Calculations on Sc₂Ba₃O₅Cl₂ (I4/mmm) with DFT-r2SCAN yield a calculated minimum direct band gap of 4.51 eV.
Calculations on Cs₃SbBr₆ (Fm3̄m) with r2SCAN+rVV10 yield a magnetic moment of 0.00 Bohr magnetons per atom.
Calculations on Ga₈Au (I4/mmm) with DFT-r2SCAN yield a D_calc of 7.92 g/cm³, an atomization energy per atom of 2.81 eV atom⁻¹ and a N(E_F) of 0.344 per eV per atom.
With r2SCAN+rVV10, we obtain for ZrHfSe₄S₂ (Pm) a magnetic moment of 0.00 Bohr magnetons per atom.
Calculations on K2AgBi (Cmcm) (temperature: 600, doping: 19) with a relaxation time of 10 fs in PBEsol yield an n-type PF_max (600 K, τ = 10 fs) of 7.8 μW/(cm K²) and a power factor S²σ at optimal hole doping at 600 K for a relaxation time of 10 fs of 58.1 μW/(cm K²).
Calculations on SnIBr (Pnma) with r2SCAN+rVV10 yield a frequency of the lowest-lying optic mode at the zone centre of 27 1/cm and a max. Gamma-point phonon frequency (incl. LO/TO splitting) of 179 1/cm.
Calculations on In₅Ti₃ (Cmmm) with DFT-r2SCAN yield a D_calc of 7.47 g/cm³, a formation energy with respect to competing phases of 82 meV per atom, an atomization energy per atom of 3.43 eV atom⁻¹ and a N(E_F) of 0.56 per eV per atom.
Calculations on CrLiRbO₄ (P31c) with DFT-r2SCAN yield a V/N of 16.4 Å^3/atom. In the lab, CrLiRbO4 (P63) shows a volume of 16.89 Å³/atom (diffraction).
With r2SCAN with independent particles and G0W0's gap, we obtain for SnGaBaH (P3̄m1) an independent-particle electronic dielectric constant of 16.15.
With r2SCAN+U+rVV10, we obtain for NbTlO₃ (R3̄) a m*_e along the lightest axis of 1.06 m0, a largest principal value of the conduction-band effective mass tensor of 1.84 m0, an electron DOS mass of 4.18 m0, an interband spacing to the next-higher band at the electron band edge of 0.33 eV, a smallest splitting between the lowest and next conduction bands near the conduction band minimum of 0.17 eV and a lowest hole effective mass in any crystal direction of 0.61 m0.
With r2SCAN+rVV10, from the Fermi surface, we obtain for ThAsSe (P4/nmm) a ⟨ω_p⟩ of 4.94 eV.
With DD-r2SCANH with spin-orbit coupling, we obtain for Cd₅B₃O₉F (Cm) a calculated VBM–CBM gap of 4.83 eV.
With DFT-r2SCAN, we obtain for SnLiP (R3m) a V/N of 24.3 Å^3/atom.
With DFT-HSE06, we obtain for α-MgH₂ (P4₂/mnm) a calculated VBM–CBM gap of 4.84 eV.
With r2SCAN's bands with HSE06's correction to the gap (with spin-orbit coupling), we obtain for Sn₂MgCaO₆ (R3) (temperature: 300, carriers: electrons, doping: 19) a calculated band gap with SOC of 4.46 eV.
With DFT-r2SCAN, we obtain for ScLi₅Cl₈ (Cmmm) a high-frequency dielectric constant of 2.91, a frequency of the lowest-lying optical mode of 73 1/cm, a max. Gamma-point phonon frequency (incl. LO/TO splitting) of 408 1/cm, a largest principal refractive index of 1.72 and a largest principal value of Z*(Sc) of 3.48 e.